We ran r²SCAN on ThVN₃ (thorium vanadium nitride) [Pm-3m, No. 221] and found that its shear modulus is 130 GPa and its Young's modulus is 335 GPa.
We ran r2SCAN+rVV10 on Cd₃TeO₅ [P2₁, No. 4] and found that its formation energy is -1.26 eV/atom.
We ran r²SCAN on the (10-12) surface of Nb2W6Mn [P-3m1] and found that its surface energy is 3.26 J/m2.
When MgRu₂O₈ (magnesium ruthenium oxide) [P1, No. 1] is calculated with r2SCAN+rVV10, the volume is 16.3 Å³/atom.
When tellurite (TeO₂) is calculated with r²SCAN, the density is 5.55 g/cm³, the energy above competing phases is -63 meV/atom and the cohesive energy is 3.71 eV/atom. When it is measured, the density is 5.9 g/cm³ (tellurite, specific gravity of mineral). When TeO2 (P41212) is measured, the cohesive energy is 241.8 kcal/mol.
When Ba₄CoS₅ (barium cobalt sulfide) [Pca2₁, No. 29] is calculated with r²SCAN, the density is 4.24 g/cm³, the energy above competing phases is 25 meV/atom and the cohesive energy is 4.78 eV/atom.
We ran r²SCAN on CaNb₆Ga intermetallic [Cmcm, No. 63] (remark: the magnetic order is undecided) and found that its magnetic moment is 0.01 μB/atom.
We ran r²SCAN on Ga₅TiO₄ (gallium titanium oxide) [P-1, No. 2] and found that its formation energy is -1.65 eV/atom.
We ran r²SCAN on Co₆Be₇Al₃ intermetallic [P4/mmm, No. 123] and found that its formation energy is -0.29 eV/atom.
When a (20-25)-oriented surface of Ta₂Mn₃Co intermetallic [R-3m, No. 166] is calculated with r²SCAN, the surface energy is 2.88 J/m2.
We ran r²SCAN on LaNiAl₃ intermetallic [I4mm, No. 107] and found that its magnetic moment is 0.00 μB/atom.
We ran the RPA on formation and cohesion (on r2SCAN's orbitals) on SrPdIn₄ intermetallic [Cmcm, No. 63] and found that its cohesive energy by the RPA is 3.00 eV per atom.
When Al2Mo3O12 [R-3c] (no spin) is calculated with r²SCAN, the volume is 16.1 Å³/atom.
When Mo₉Ge (molybdenum germanide) [P2/m, No. 10] is calculated with r²SCAN, the density is 10.05 g/cm³, the energy above competing phases is 50 meV/atom, the cohesive energy is 5.47 eV/atom and the states at Fermi level is 0.45 per eV per atom.
When Y₂(CN₂)₃ [R-3c, No. 167] is calculated with diffusion Monte Carlo on cohesion (with LDA's fixed nodes, against r2SCAN), the correction by diffusion Monte Carlo to the cohesive energy is 0.01 eV per atom.
We ran r2SCAN+rVV10 on Co₂Al₂S₅ (cobalt aluminum sulfide) [I-4m2, No. 119] and found that its density is 3.53 g/cm³, its energy above competing phases is 33 meV/atom and its cohesive energy is 4.55 eV/atom.
We ran r²SCAN on La₅Ni₂As (lanthanum nickel arsenide) [P2₁/m, No. 11] and found that its density is 6.69 g/cm³, its energy above competing phases is 60 meV/atom, its cohesive energy is 4.54 eV/atom and its states at Fermi level is 0.83 per eV per atom.
We ran r2SCAN+rVV10 on RhSiSe [P2₁/c, No. 14] (spin-paired calculation) and found that its volume is 17.0 Å³/atom.
When Sc₂Sn intermetallic [P6₃/mmc, No. 194] is calculated with the RPA on formation and cohesion (on r2SCAN's orbitals), the cohesive energy by the RPA is 4.26 eV per atom.
When V₂B₂O₅ [P-1, No. 2] is calculated with r2SCAN+U, the magnetic moment is 0.00 μB/atom.
We ran r2SCAN+rVV10 on La₂CuScS₅ (lanthanum copper scandium sulfide) [Pnma, No. 62] (spin-paired calculation) and found that its calculated band gap is 0.43 eV.
We ran r²SCAN on NiP₂O₆ [C2/c, No. 15] and found that its volume is 11.0 Å³/atom.
We ran r2SCAN+rVV10 on Sc2SiTe5 [P2/m] and found that its formation energy is -0.90 eV/atom.
We ran PBEsol on a (105)-oriented surface of LaFe₂Si₂ (lanthanum iron silicide) [I4/mmm, No. 139] (spin-paired calculation) and found that its surface energy is 1.85 J/m2.
We ran PBEsol+DMFT at 600 K with a fixed double counting, paramagnetic on ThFe₂GeC [P4mm, No. 99] and found that its paramagnet's gap by DMFT is 0.0 eV, its mass enhancement by DMFT is 1.80, its electronic heat capacity coefficient γ by DMFT, per formula unit is 13.6 mJ/(mol K²), its largest instantaneous local moment along one axis by DMFT is 1.98 μB and its paramagnet's largest lasting local moment along one axis by DMFT is 0.70 μB.
When a (10-11)-oriented surface of Ca₄Y₂Mn₃Al₉ intermetallic [P-3m1, No. 164] is calculated with r²SCAN, the surface energy is 1.17 J/m2.
We ran r²SCAN on CrRuAl₃ intermetallic [I4mm, No. 107] and found that its volume is 14.1 Å³/atom.
We ran r²SCAN on La₃Nb₂Ge₂ (lanthanum niobium germanide) [Cmcm, No. 63] and found that its volume is 26.5 Å³/atom.
We ran r²SCAN on PtTcO₄ (platinum technetium oxide) [I4₁md, No. 109] and found that its spin polarisation of a current along its best direction is 28 %, its largest altermagnetic splitting is 0.61 eV, its mean altermagnetic splitting is 0.114 eV and its lead of the best altermagnetic order over the best other is 6.7 meV per magnetic atom.
When a (001)-oriented surface of matlockite-type SrIF is calculated with r2SCAN+rVV10, the ionization potential is 7.03 eV.
We ran HSE06 on CrSBr [P-3m1] and found that its calculated least direct gap is 2.52 eV. Experiment gives CrSBr (Pmmn) an optical gap of 1.37 eV (20 K, exciton resonance from polarised reflectance).
When Ba3RhAs3 [Cmce] is calculated with r²SCAN, the density is 5.51 g/cm³, the energy above competing phases is 144 meV/atom and the cohesive energy is 3.94 eV/atom.